Calculated properties

We ran PBE on Sc2AlInO6 (R3) and found that its directional harmonic mean hole mass ⟨1/m_h*⟩⁻¹ is 1.647 m_e, its polycrystalline shear modulus in the Voigt-Reuss-Hill approximation is 78.01 GPa, its aggregate Young's modulus Y (VRH) is 203.9 GPa, its highest phonon frequency at q = 0 for the cell used in the calculation is 627.9 1/cm, its ScInO3–ScAlO3 mixing energy (R3c endmembers as reference) is 22.70 meV per atom and its Poisson's ratio (Voigt–Reuss–Hill average) is 0.307. When a (001) slab of diamond cubic Si (Fd-3m) (21.8 Å film, hydrogen-capped) is calculated with PBEsol, the surface energy referenced to the bulk and molecular H2 is 0.495 J/m2. We ran PBE on the (110) surface of Cs2GeF6 (Fm-3m) (9.7 Å film) and found that its average nearest-neighbor distance is 2.132 Å, its film thickness measured between the outermost atomic centers is 8.883 Å and its minimum interatomic distance is 1.823 Å. When a neutral S-on-Mo antisite (next to 6 S) in WMoS3Se (P3m1) (36-atom cell, from the pure elements) is calculated with LDA (remark: doubtful: it includes the strain energy of another functional's geometry), the defect formation energy is 5.57 eV. We ran PBE on a two-dimensional crystal of B2PN and found that its ionization potential (IP) is 4.90 eV. We ran PBE on Mn3AlC (Pm-3m) (remark: doubtful: the k-mesh, or the interpolation on it, may be too coarse) and found that its D(E) averaged from about 0.4 eV below to about 0.4 eV above E_F is 0.842 states/eV per atom and its spin polarisation in the vicinity of the Fermi level is -30.47 %. When a two-dimensional crystal of BiSbBr6 is calculated with HSE06, the calculated E_gap is 3.26 eV. We ran PBEsol on MnNi3Ti2O8 (R-3m) and found that its D(E) averaged from about 0.4 eV below to about 0.4 eV above E_F is 0.371 states/eV per atom, its spin polarisation in the vicinity of the Fermi level is -17.21 %, its largest atomic spin magnetic moment is 4.133 μB and its Ni2TiO4–Mn2TiO4 mixing energy (Fd-3m endmembers as reference) is -3.553 meV per atom. We ran r2SCAN on P(O) (site 8 of 8) in Hf3ZrO8 (P1) (1 in 16) (remark: doubtful: it includes the strain energy of another functional's geometry) and found that its substitution energy is 8.40 eV. When a neutral Si vacancy (site 1 of 4) in GeSi2N4 (Pm) (28-atom cell, from the pure elements) is calculated with PBEsol (remark: doubtful: the run may have ended in a false, metastable or unconverged electronic or spin state), the defect formation energy is 11.87 eV. When ZnSiN2 (P3m1) is calculated with PBE, the bulk modulus is 167 GPa. When Cd3F2Cl4 (I4/mmm) is calculated with HSE06@PBE, the calculated E_gap is 3.81 eV. When P(B) (site 1 of 3) in ω-WB2 (1 in 32) is calculated with PBEsol, the substitution energy is 1.35 eV. We ran PBEsol on ramsdellite MnO2 (Pnma) (remark: not the ground state) and found that its largest atomic spin magnetic moment is 2.755 μB. In the lab, MnO2 (rutile, P42/mnm) shows an ordered moment of 2.34 μB (for Mn, neutron scattering). We ran MACE-MPA-0+D3(BJ) (machine-learned potential) on HfZrS4 (P2/m) and found that its volume per atom is 21.8 Å3/atom. We ran r2SCAN on O(N) (next to 6 Hf) in Hf3InN4 (Pm-3m) (1 in 16) and found that its D(E) averaged from about 0.4 eV below to about 0.4 eV above E_F is 0.238 states/eV per atom. When the (111) surface of VAg3 (Pm-3m) (4.8 Å film) is calculated with LDA, the magnetic moment is 0.87 μB per atom. When a (11-20) slab of NaBiS2 (R-3m) (8.1 Å film) is calculated with PBE+D3(BJ), the calculated E_gap is 1.86 eV. In experiments on NaBiS2 (alloy, Fm-3m), the band gap is 1.4 eV (nanostructure, optical absorption). We ran PBE on a neutral Co vacancy in Co2HfSi2 (I4/mmm) (under -1.5% of biaxial strain in the (001) plane (on the ordered crystal's own axes), 25-atom cell) and found that its D(E) averaged from about 0.4 eV below to about 0.4 eV above E_F is 0.561 states/eV per atom. We ran vdW-DF-C09 on the (100) surface of LaCuOSe (P4/nmm) (4.0 Å film) and found that its γ_surf is 1.03 J/m2. When the (100) surface of Ga3As2Sb (I-4m2) (4.1 Å film) is calculated with PBE+D3(BJ), the ionization potential (IP) is 4.82 eV. When Nb(Ir) (q = 0) in A15 Nb3Ir (32-atom cell, Nb-rich) is calculated with SevenNet-l3i5 (machine-learned potential), the defect formation energy is -0.21 eV. When Sb substituting for Si in Si2N2O (Cmc21) (1 in 12) is calculated with PBEsol, the lattice parameter a is 9.089 Å, the b-axis length is 5.544 Å, the unit-cell parameter c is 4.912 Å, the avg. dopant–NN distance (4 neighbors) is 2.039 Å and the relative change in volume per atom is 3.027 %. When a two-dimensional crystal of SnGeSe2 (Pmc21) (2 layers) is calculated with HSE06@PBE (remark: doubtful), the ionization potential (IP) is 5.03 eV.